Simulation summary

Measurements on Sr2TiO4 (I4/mmm) find a volume of 13.58 Å³/atom (diffraction). K2NiF4-type Sr2TiO4 was studied in DFT-r2SCAN, where its average volume per atom equals 13.6 Å³ per atom.
rhombohedral Au3 K2 Rb1 Sb2 (R-3m) was studied in r2SCAN+rVV10, where its average volume per atom equals 30.1 Å³ per atom.
Within DFT-r2SCAN, tetragonal Ca1 Ge3 (I4/mmm) is found to have an average volume per atom of 20.8 Å³ per atom.
Measurements on In1 Te1 (Fm-3m) find a volume of 29.22 Å³/atom (diffraction). Within r2SCAN+rVV10, cubic In1 Te1 (Fm-3m) (nonmagnetic calculation) is found to have an average volume per atom of 29.6 Å³ per atom.